First-principles data

PBE run on tetragonal CsLiTeO4 (space group I-4), Ta_Te, 1/4 substitution finished: lattice parameter a = 6.054 Å, c = 8.252 Å, average distance from the dopant site to its 4 nearest neighbors = 1.867 Å, volumetric strain based on volume per atom = 1.182 %
PBEsol run on tetragonal Cd2SeS (space group P-4m2), I_Se (site 2 of 2), 1/6 substitution finished: lattice parameter a = 4.261 Å, c = 18.19 Å, average distance from the dopant site to its 4 nearest neighbors = 2.990 Å, volumetric strain based on volume per atom = 3.761 %
LDA run on MnFe5Se6 (space group P-3m1), Sb substituting for Se (site 2 of 3), 1 in 18 finished: lattice parameter a = 3.592 Å, c = 15.02 Å, average distance from the dopant site to its 6 nearest neighbors = 2.533 Å, volumetric strain based on volume per atom = 2.881 %
r²SCAN run on tetragonal Sc2BC2 (space group I4/mmm), Ti_Sc, 1/10 substitution finished: lattice parameter a = 3.315 Å, c = 10.62 Å, average distance from the dopant site to its 5 nearest neighbors = 2.245 Å, volumetric strain based on volume per atom = -2.018 %
LDA run on InGaN2 (space group P3m1), C substituting for N (site 5 of 6), 1 in 18 finished: lattice parameter a = 3.317 Å, c = 16.44 Å, average distance from the dopant site to its 4 nearest neighbors = 2.051 Å, volumetric strain based on volume per atom = 0.425 %
LDA run on tetragonal silver gold fluoride (AgAuF4) (space group I4/mcm), O_F, 6.25% O doping finished: lattice parameter a = 5.510 Å, c = 10.47 Å, average distance from the dopant site to its nearest neighbor = 1.922 Å, volumetric strain based on volume per atom = -1.629 %
PBEsol run on tetragonal TiMoAl6 intermetallic (space group P4/mmm), Sc_Ti, doped at 1 in 4, biaxially strained by -1.2% in the (001) plane finished: lattice parameter a = 3.745 Å, c = 8.523 Å, average distance from the dopant site to its 12 nearest neighbors = 2.796 Å, volumetric strain based on volume per atom = 0.756 %
PBE run on orthorhombic InGaPSb (space group Pmm2) finished: lattice parameter a = 4.250 Å, lattice constant b = 4.313 Å, c = 6.133 Å
PBE+D3(BJ) run on orthorhombic tungsten molybdenum sulfide (WMo3S8) (space group Pmm2), Cr_Mo (site 3 of 3), 8.33% Cr doping (remark: doubtful) finished: lattice parameter a = 3.144 Å, lattice constant b = 12.09 Å, c = 5.445 Å, average distance from the dopant site to its 6 nearest neighbors = 2.313 Å, volumetric strain based on volume per atom = -0.562 %
r²SCAN run on stannite Cu2HgSiTe4 (space group I-42m), In substituting for Hg, 1 in 4 finished: lattice parameter a = 6.206 Å, c = 11.75 Å, average distance from the dopant site to its 4 nearest neighbors = 2.898 Å, volumetric strain based on volume per atom = 0.964 %
PBE run on rhombohedral RhCo intermetallic (space group R-3m) finished: lattice parameter a = 2.642 Å, c = 12.70 Å
r²SCAN run on NiAs-type PtSn (space group P63/mmc) finished: lattice parameter a = 4.141 Å, c = 5.481 Å, mass density = 12.81 g cm⁻³, average nearest-neighbour interatomic distance = 2.748 Å, minimum distance between any two atoms = 2.740 Å; vs expt.: a = 4.111, c = 5.446 Å (niggliite), density 13.18 g/cm³ (niggliite, nickeline group)
PBE run on Li2Se (space group Immm), under +0.5% of biaxial strain in the (110) plane finished: lattice parameter a = 4.237 Å, lattice constant b = 4.267 Å, c = 6.035 Å
PBE run on α-cristobalite GeO2 (space group P41212) finished: lattice parameter a = 5.080 Å, c = 7.314 Å; vs expt.: a = 4.99, c = 7.06 Å (α-cristobalite type)
rVV10 run on trigonal niobium tin sulfide (NbSn2S6) (space group P-3m1), Cl_S (site 1 of 3), 1/24 substitution finished: lattice parameter a = 3.644 Å, c = 17.62 Å, average distance from the dopant site to its 3 nearest neighbors = 2.768 Å, volumetric strain based on volume per atom = 0.789 %
PBE run on TiFe (space group Pm-3m) finished: lattice parameter a = 2.954 Å, mass density = 6.678 g cm⁻³, average nearest-neighbour interatomic distance = 2.559 Å, average distance between Fe and its 8 nearest neighbours = 2.559 Å; vs expt.: a = 2.977 Å (CsCl structure, 298 K), density 6.5 g/cm³ (298 K, as-cast)
PBEsol run on orthorhombic Sn2GeSiO8 (space group Cmm2) finished: lattice parameter a = 6.406 Å, lattice constant b = 6.422 Å, c = 6.018 Å
PBEsol run on cotunnite (PbCl2) (space group Pnma), Sn substituting for Pb, 1 in 8 finished: lattice parameter a = 7.554 Å, lattice constant b = 4.467 Å, c = 9.071 Å, average distance from the dopant site to its 7 nearest neighbors = 2.925 Å, volumetric strain based on volume per atom = -0.151 %
PBE run on tetragonal Si2CGe (space group P-4m2) finished: lattice parameter a = 3.464 Å, c = 5.142 Å
r²SCAN run on tetragonal Hf2Ag intermetallic (space group I4/mmm) finished: lattice parameter a = 3.199 Å, c = 11.92 Å
PBE run on orthorhombic nickel antimonide (NiSb2) (space group Pnnm) finished: lattice parameter a = 5.221 Å, lattice constant b = 6.369 Å, c = 3.896 Å, mass density = 7.748 g cm⁻³, average nearest-neighbour interatomic distance = 2.557 Å, minimum distance between any two atoms = 2.557 Å; vs expt.: a = 5.182, b = 6.317, c = 3.84 Å (diffraction, on the paper's own axes), density 8.01 g/cm³ (marcasite, from X-ray cell)
r²SCAN run on Pb3Sn2S5 (space group C2/m) finished: lattice parameter a = 13.89 Å, lattice constant b = 4.183 Å, c = 10.26 Å
PBEsol run on hexagonal CoAg2Sn2 intermetallic (space group P-6m2) finished: lattice parameter a = 4.417 Å, c = 5.419 Å, mass density = 9.287 g cm⁻³, average nearest-neighbour interatomic distance = 2.638 Å, minimum distance between any two atoms = 2.550 Å
PBEsol run on trigonal AuCuSn2 intermetallic (space group P-3m1) finished: lattice parameter a = 4.231 Å, c = 5.233 Å, mass density = 10.19 g cm⁻³, average nearest-neighbour interatomic distance = 2.668 Å, minimum distance between any two atoms = 2.617 Å; vs expt.: a = 4.26, c = 5.269 Å (single crystal, X-ray diffraction)